Simulation summary

monoclinic Ba₅Zr₅Ge₂S₁₉ (C2/m) by HSE06 → theoretical bandgap 1.80 eV
cubic CsSrH₃ (Pm-3m) by HSE06 → theoretical bandgap 3.83 eV
baddeleyite titanium dioxide by HSE06 → theoretical bandgap 3.84 eV; vs experiment: TiO2 (phase not stated): band gap = 3.2 eV
TiGeO4 (Cmcm) by HSE06 → theoretical bandgap 3.11 eV
hexagonal niobium monoselenide (P-6m2) by PBE → theoretical bandgap 0.00 eV
tetragonal FeGa₂Te₄ (I-4) by r2SCAN+rVV10 → theoretical bandgap 0.43 eV
hexagonal KBeSb (P-6m2) by r2SCAN → theoretical bandgap 0.95 eV
orthorhombic HgCdAsBr (Pmma) by HSE06 → theoretical bandgap 1.97 eV
hexagonal ScIrSn (P-62m) by r2SCAN → theoretical bandgap 0.00 eV
triclinic K₅(NO₂)(OH)₄ (P1) by HSE06+D3 → theoretical bandgap 4.19 eV
tetragonal Au₂XeSe (P4/nmm) by HSE06 → theoretical bandgap 1.20 eV
Rb2AgTaS4 (Fddd) by HSE06 → theoretical bandgap 3.50 eV
NaCu2NbS4 (P-42m) by DD-r2SCANH with spin-orbit coupling → theoretical bandgap 3.26 eV
hexagonal BaAgBi (P6₃/mmc) by r2SCAN+rVV10 → theoretical bandgap 0.00 eV
tetragonal Cu₂O₂S (I-4) by DD-r2SCANH with spin-orbit coupling → theoretical bandgap 2.76 eV
orthorhombic SrAlHO₂ (Ima2) by r2SCAN → theoretical bandgap 3.38 eV
cubic Rb₂TlAgF₆ (Fm-3m) by HSE06 → theoretical bandgap 2.53 eV
rhombohedral GaAlSe₂ (R3m) by r2SCAN+rVV10 → theoretical bandgap 1.47 eV
orthorhombic barium chloroiodide (Pnma) by HSE06 → theoretical bandgap 4.66 eV
orthorhombic Ca₂CdP₂ (Cmc2₁) by HSE06 → theoretical bandgap 2.01 eV; vs experiment: optical gap = 1.98 eV (at an unstated temperature, by optical measurements)
monoclinic Rb₂Tl₃InCr₆O₂₄ (C2/m) by r2SCAN+rVV10 → theoretical bandgap 2.13 eV
triclinic AgP₆I (P-1) by HSE06 → theoretical bandgap 1.37 eV
cubic Ac₂CdSe₄ (Fd-3m) by HSE06 → theoretical bandgap 1.47 eV
TaNb2N5 (Cmc21) by HSE06 → theoretical bandgap 1.90 eV